First-principles data

According to PBE0, tetragonal CdBeZn2O4 (I-42m) (remark: without LO-TO splitting) has a top optical phonon of 664 cm⁻¹.
According to PBEsol, tetragonal GaN (P42/mnm) (remark: without LO-TO splitting) has a top optical phonon of 730 cm⁻¹. In experiments on GaN (F-43m), the highest zone-centre phonon is 552 cm⁻¹.
According to r²SCAN, orthorhombic Y2PdGe (Amm2) (remark: without LO-TO splitting) has a top optical phonon of 191 cm⁻¹.
At the PBEsol level, monoclinic MgCdZn2Se2S2 (C2) ((001) in-plane biaxial strain of -2.25%, no out-of-plane cell relaxation) (remark: without LO-TO splitting) shows a top optical phonon of 385 cm⁻¹.